K2MgCl2I2 (space group I4/mmm), at 1.5 GPa; r²SCAN; calculated smallest direct gap 4.503 eV
NaNCO (space group R3m); OFR2; mean electron effective mass 0.62 electron masses
Cu2HgSnTe4 (space group I-4); PET-MAD-S 1.6 (machine-learned potential) (remark: without LO-TO splitting); highest zone-center phonon frequency 174 cm⁻¹
CSi5 (space group R32), +0.5% biaxial strain in the (0001) plane; PBEsol; energy relative to the unstrained cell 0.690 meV/atom; mean in-plane stress, positive in tension 1.398 GPa
triclinic rubrene (C42H28) (space group P-1); HSE06+D3; volume 9.6 Å³ per atom [measured: volume = 9.95 Å³/atom (123 K, diffraction)]
InV4NiSe8 (space group F-43m); PET-OMat-S (machine-learned potential); shear modulus (Hill average) 24.77 GPa; Young's modulus (Hill average) 64.44 GPa; elastic constant C11 90.02 GPa; elastic constant C12 35.76 GPa; elastic constant C44 23.32 GPa; Poisson's ratio (Hill average) 0.300
Pb3SnSeSTe2 (space group Cm); HSE06; energy relative to the Pm order with 40% unlike pairs -1.756 meV/atom
IrGa4Al (space group I4/mcm), biaxial ε_∥ = -2.4%, (001) plane; optB88-vdW (remark: doubtful: the average over energy may be far from the value at the Fermi level itself, and can even change the other way); density of states within about 0.4 eV of the Fermi level 0.379 states/eV per atom
Ti3Pd2Ni2P4 (space group Pm); MACE-MPA-0 (machine-learned potential); formation energy -0.89 eV per atom
Ru3Pd3Al5Sn (space group Cmm2), +1% biaxial strain in the (001) plane, other dimensions held; PBEsol+DMFT; largest lasting moment of a d shell in the paramagnet 0.061 μB; largest instantaneous moment of a d shell 1.378 μB; mass enhancement of the quasiparticles 1.053
MgMnTeO6 (space group P312), under 4 GPa; PBEsol (remark: not the ground state); mean electron effective mass 0.83 electron masses
GeSi5 (space group C222); r²SCAN; formation energy 0.01 eV per atom
YHfPt6 (space group Amm2); MACE-MPA-0 (machine-learned potential); bulk modulus 217 GPa
Pd4CoNiIn6 (space group I4/mmm); HSE06; net magnetic moment 0.15 μB per atom
CaLaIr4As4 (space group P4/mmm); PET-MAD-S 1.6 (machine-learned potential); volume 19.1 Å³ per atom
Cs2PbClI3 (space group Immm); PBEsol; mean electron effective mass 0.20 electron masses